Calculated properties

| Formula | Space group | Case | observed | Method | Remark | Result |
|---|---|---|---|---|---|---|
| Mo2CoS4 | C2/m | (001) surface, 5.4 Å film | - | DFT (PBE) | - | mean distance to the nearest neighbour 2.234 Å; distance between the film's outermost nuclei 4.569 Å; shortest distance between two atoms 2.227 Å |
| RuCuAl2 | Cmmm | neutral Al-on-Ru antisite (next to 8 Al, 3 Cu and 3 Ru), 32-atom cell, from the pure elements | - | PET-OMAD-S (machine-learned potential) | - | formation energy 2.00 eV |
| TaW | Cmmm | (010) surface, 11.6 Å film | - | DFT (PBE) | - | mean distance to the nearest neighbour 2.761 Å; distance between the film's outermost nuclei 9.291 Å; shortest distance between two atoms 2.712 Å |
| Ga3AsP2O12 | C2, no. 5 | - | - | DFT (PBEsol) | - | calculated band gap 3.72 eV |
| alpha-tin selenide | - | nanosheet, 2 layers | - | rev-vdW-DF2 | - | cleavage energy 0.49 J/m² |
| CdMgZn4Se6 | P3m1, no. 156 | - | - | SevenNet-0 (machine-learned potential) | - | elastic constant C44 14.98 GPa; highest zone-centre vibration of the computed cell 279.9 cm⁻¹; energy of mixing from CdZn5Se6 and CdMg5Se6 in the P3m1 structure 5.439 meV/atom |
| alpha-tin | - | (001) face, 8.2 Å film, hydrogen-capped | bulk Sn (Fd-3m): band gap = 0 eV (at an unstated temperature) | DFT (LDA) | - | calculated smallest direct gap 0.942 eV |
| rock-salt TiN | Fm-3m | (110) surface, 6.0 Å film | - | DFT (LDA) | - | density of states within about 0.2 eV of the Fermi level 0.556 states/eV per atom |
| zinc-blende CdSe | F-43m | (110) surface, 4.3 Å film | bulk CdSe (zincblende, F-43m): band gap = 1.7 eV (300 K) | DFT (LDA) | - | calculated band gap 1.76 eV |
| PtCu2 | C2/m, no. 12 | (100) face, 11.9 Å film | - | DFT (PBEsol) | - | density of states within about 0.2 eV of the Fermi level 0.512 states/eV per atom |
| anti-rutile dititanium nitride | - | neutral vacancy on the N sublattice (VN), 24-atom cell, Ti-rich | - | DFT (PBEsol) | - | formation energy 0.30 eV |
| Pb4SeS3 | Pm-3m, no. 221 | - | - | PET-OMat-S (machine-learned potential) | - | bulk modulus 48 GPa |
| ZrBr | R-3m | sheet, 1 layer | - | rev-vdW-DF2 | doubtful | density of states within about 0.2 eV of the Fermi level 0.179 states/eV per atom |
| actinium oxybromide | P4/nmm, no. 129 | - | volume = 22.62 Å³/atom (diffraction) | MACE-MPA-0+D3(BJ) (machine-learned potential) | - | volume 21.9 Å³ per atom |
| sodium thiophosphate | I-43m, no. 217 | (001) face, 6.9 Å film | - | DFT (PBEsol) | - | ionization potential 5.95 eV |
| Ge4SSeTe2 | Pm, no. 6 | nanosheet, 1 layer | - | HSE06@PBE | - | calculated smallest direct gap 1.150 eV |